First-principles data

[SevenNet-0 (machine-learned potential)] MgBeSnPbP2As2 (P1): polycrystalline shear modulus in the Voigt-Reuss-Hill approximation = 12.15 GPa, polycrystalline Young's modulus (Hill) = 33.75 GPa, highest Γ-point phonon frequency of the simulation cell = 466.4 cm⁻¹, enthalpy of mixing ΔH_mix from the P1 end members MgBeSn2P2As2 and MgBePb2P2As2 = -14.82 meV per atom, ν_VRH = 0.389, longitudinal wave velocity of the polycrystalline aggregate = 3.759 km s⁻¹
[HSE03] AgCuAl6 (Fm-3m): compression modulus = 89 GPa
[DFT (LDA)] FeCo2GaC (P4/mmm): near-Fermi-level density of states (DOS, window half-width ≈ 0.4 eV) = 1.054 states/eV per atom, spin polarization near E_F = -16.51 %, largest local magnetic moment (spin contribution) = 0.350 μB
[hybrid DFT (HSE06)] WC-type RuB, +2% biaxial strain in the (10-10) plane, other dimensions held: frequency of the lowest Γ-point optical mode (negative values denote imaginary frequencies) = 493.4 cm⁻¹
[DFT (r2SCAN)] NbAsS (Immm), on the lattice of NbPS: near-Fermi-level density of states (DOS, window half-width ≈ 0.2 eV) = 0.643 states/eV per atom
[CHGNet 0.3.0 (machine-learned potential)] Mg2Zn3S5 (R3m), +2.25% shear strain between [1-100] and [11-20]: total energy per atom referenced to zero strain = 0.555 meV per atom, tangential stress = 0.389 GPa
[hybrid DFT (HSE06)] Sr3BPO3 (P63/mmc): calculated direct gap E_g,dir = 3.178 eV
[DFT (r2SCAN)] Ca2RhPdZn (Cm): near-Fermi-level density of states (DOS, window half-width ≈ 0.4 eV) = 0.372 states/eV per atom
[DFT (LDA)] ZrSSe (P21/m) (remark: without LO-TO splitting): highest-frequency Γ mode without LO–TO splitting = 317 cm⁻¹
[optB88-vdW] VMnIrNi (Pmmm), -1% uniaxial strain along [100] (remark: doubtful): net magnetization = 0.41 μB/atom
[PET-OMAD-S (machine-learned potential)] cassiterite (SnO2), +3.6% biaxial strain in the (110) plane: total energy per atom referenced to zero strain = 43.16 meV per atom, avg. in-plane stress (+ = tension) = 14.62 GPa
[GLLB-SC] PtSiS (Pca21), at 10 GPa: calculated band gap = 1.98 eV
[GW (G0W0 from r²SCAN)] In4AlAs4Sb (R3m) (remark: doubtful: the result may have an error that comes from the set-up or the analysis): calculated direct gap E_g,dir = 0.520 eV
[hybrid DFT (HSE06)] HgMn3S2Te2 (R3m), on the lattice of HgZn3S2Te2: largest local magnetic moment (spin contribution) = 4.535 μB
[r²SCAN+D3(BJ)-ATM] CsLiCdF6 (P312): near-Fermi-level density of states (DOS, window half-width ≈ 0.2 eV) = 1.075 states/eV per atom
[DFT (LDA)] CuAu-ordered CuInS2 (P-4m2) (remark: without LO-TO splitting): highest-frequency Γ mode without LO–TO splitting = 315 cm⁻¹ [experiment: CuInS2 (I-42d): highest zone-centre phonon = 328 cm⁻¹ (infrared spectroscopy)]
[TM] MgYCu2 (Fm-3m): heat of formation = -0.12 eV per atom
[PET-OMAD-S (machine-learned potential)] Mo3Bi (Pm-3n): heat of formation = 0.44 eV per atom
[GW (G0W0 from r²SCAN)] ZnAlAsSe (R3m), -0.5% biaxial strain in the (0001) plane: calculated band gap = 2.71 eV
[DFT (r2SCAN)] CsLiZnO2 (I-4m2) (remark: doubtful): hole effective mass (harmonic mean over directions) = 2.626 m0
[SevenNet-l3i5 (machine-learned potential)] CaLuSe2 (R-3m): volume = 24.1 Å^3/atom
[OFR2] Ru3CuAl4 (Pmmm): near-Fermi-level density of states (DOS, window half-width ≈ 0.2 eV) = 0.248 states/eV per atom
[SevenNet-0 (machine-learned potential)] MnGaSi (I4/mmm), -2% biaxial strain in the (001) plane (remark: doubtful: it relaxed to a cell whose proportions differ from the given one's by over 8%; without LO-TO splitting): highest-frequency Γ mode without LO–TO splitting = 309 cm⁻¹
[DFT (PBEsol)] Ga3Al2Bi3Sb2 (C2), +0.8% biaxial strain in the (001) plane (remark: without LO-TO splitting): highest-frequency Γ mode without LO–TO splitting = 288 cm⁻¹